Simulation summary

| Formula | Space group | System | Method | Remark | Result | observed |
|---|---|---|---|---|---|---|
| SnSi5N8 | I-4 | - | GFN1-xTB (tight binding) | without LO-TO splitting | highest zone-center phonon 896 cm-1 | - |
| HfCrN | P4/nmm | +2% uniaxial strain along [001], other dimensions held | HSE06 | - | density of states within about 0.2 eV of the Fermi level 0.310 states/eV per atom; energy relative to the unstrained cell 6.337 meV/atom; uniaxial stress, positive in tension 8.174 GPa | - |
| monoclinic TiS2 | C2/m | - | rSCAN | - | calculated band gap 0.54 eV | TiS2 (C6, P-3m1): optical gap = 0.7 eV (298 K, Ti1+xS2, x near 0) |
| Zr2N2BrI | Pmm2 | - | PET-OMAD-S+D3(BJ) (machine-learned potential) | - | shear modulus (Hill average) 31.80 GPa; Young's modulus (Hill average) 78.46 GPa; Poisson's ratio (Hill average) 0.234 | - |
| In4GaAlN3As3 | Cm | at 10 GPa | optB88-vdW | - | density of states within about 0.4 eV of the Fermi level 0.155 states/eV per atom | - |
| monoclinic P4SO6 | P21/c | at 2 GPa | PBEsol+D3(BJ) | - | electron effective mass 1.25 m_e | - |
| Cu2SiSe2Te | Imm2 | - | PBEsol | - | volume 22.0 Å³/atom | - |
| cubic Au4CuIn | F-43m | - | r2SCAN | - | lowest optical phonon at the zone centre (negative if imaginary) -60.53 cm⁻¹ | - |
| hexagonal Co3Ni | P-6m2 | -0.5% biaxial strain in the (0001) plane | PBEsol | - | lattice constant a 2.450 Å; lattice constant c 7.997 Å; density 9.407 g/cm³; mean distance to the nearest neighbour 2.444 Å; shortest distance from Ni to its first shell of neighbours 2.450 Å; longest distance from Ni to its first shell of neighbours 2.456 Å | - |
| trigonal ScHfTaO6 | P-31c | -2.25% biaxial strain in the (0001) plane | r2SCAN | - | volume 11.8 Å³/atom | - |
| Ag2CdSiS3Te | Cm | +1.6% biaxial strain in the (001) plane | HSE06 | - | longest distance from Te to its first shell of neighbours 2.820 Å; strain normal to the (001) plane -2.076 % | - |
| trigonal ZrTi4S10 | P-3m1 | - | rVV10 | - | lowest optical phonon at the zone centre (negative if imaginary) 20.34 cm⁻¹ | - |
| monoclinic MoCrSb4 | Cm | +1.2% biaxial strain in the (001) plane | HSE06 | - | calculated band gap 0.00 eV | - |
| trigonal Ni6N | P-31m | - | LDA | - | density of states within about 0.2 eV of the Fermi level 1.136 states/eV per atom | - |
| monoclinic Ti2CoSb | P21/m | on the lattice of Zr2CoSb | optPBE-vdW | - | calculated band gap 0.00 eV | - |
| rhombohedral NiGaSi2O6 | R3 | R3 order with 23% unlike pairs | r2SCAN | - | volume 10.1 Å³/atom | - |
| triclinic Ba8Cu3Au3Zn2 | P1 | - | LDA | - | density of states within about 0.4 eV of the Fermi level 0.673 states/eV per atom | - |
| zinc-blende CdSe | - | +2.25% uniaxial strain along [111], other dimensions held | OFR2 | - | hole mass (harmonic mean over directions) 0.191 m_e; energy relative to the unstrained cell 2.478 meV/atom; uniaxial stress, positive in tension 1.768 GPa | unstrained CdSe (P63mc): hole mass = 0.6 m_e (density-of-states) |
| cubic ReRuFeAl | F-43m | - | PBEsol | - | lowest optical phonon at the zone centre (negative if imaginary) 133.4 cm⁻¹ | - |
| orthorhombic MnPt2 | Pnma | - | r2SCAN | - | density of states within about 0.4 eV of the Fermi level 0.497 states/eV per atom; largest spin moment on one atom 4.061 μB | - |
| tetragonal AlB4N5 | I-4 | - | PBEsol | - | hole mass (harmonic mean over directions) 0.596 m_e; shear modulus (Hill average) 268.6 GPa; Young's modulus (Hill average) 635.0 GPa; elastic constant C11 646.5 GPa; elastic constant C12 145.8 GPa | - |
| orthorhombic Pb2CSn | Ama2 | +1.5% biaxial strain in the (001) plane, other dimensions held | HSE06 | - | density of states within about 0.2 eV of the Fermi level 0.275 states/eV per atom | - |
| orthorhombic In5As2Sb3 | Immm | - | SevenNet-0 (machine-learned potential) | - | lowest optical phonon at the zone centre (negative if imaginary) -33.27 cm⁻¹ | - |
| monoclinic Na3BrI2 | Cc | - | PBEsol | - | energy relative to the Imm2 order -0.589 meV/atom | - |
| tetragonal Pb2CdSSe2 | I4mm | -1.6% biaxial strain in the (001) plane | r2SCAN | - | lattice constant a 4.179 Å; lattice constant c 17.81 Å; density 7.654 g/cm³; mean distance to the nearest neighbour 2.823 Å; shortest distance from Pb to its first shell of neighbours 2.908 Å; longest distance from Pb to its first shell of neighbours 3.270 Å | - |
| Ta2Se | P4/nmm | -1% biaxial strain in the (001) plane | vdW-DF | - | density of states within about 0.2 eV of the Fermi level 0.644 states/eV per atom | - |
| monoclinic Al2Se3S2 | Cm | - | r2SCAN | - | electron effective mass 0.66 m_e | - |
| cubic MnFe3N4 | P-43m | - | HSE06 | doubtful: it includes the strain energy of another functional's geometry | formation energy 0.39 eV/atom | - |
| tetragonal Mg4MnSe4Te | I-4 | - | PET-OMat-S (machine-learned potential) | - | elastic constant C44 20.45 GPa; Poisson's ratio (Hill average) 0.352; longitudinal speed of sound in a polycrystal 4.182 km/s; transverse speed of sound in a polycrystal 1.996 km/s; elastic Debye temperature 220.2 K | - |
| rhombohedral CsUF6 | R-3 | - | HSE06 | - | volume 21.3 Å³/atom | volume = 19.58 Å³/atom (diffraction) |
| tetragonal W3MoO12 | I4mm | -2.4% uniaxial strain along [100] | r2SCAN | doubtful | extinction coefficient at 589 nm 0.451 | - |
| monoclinic C14H8S2 | P21/c | - | rVV10 | - | electron effective mass 2.11 m_e | - |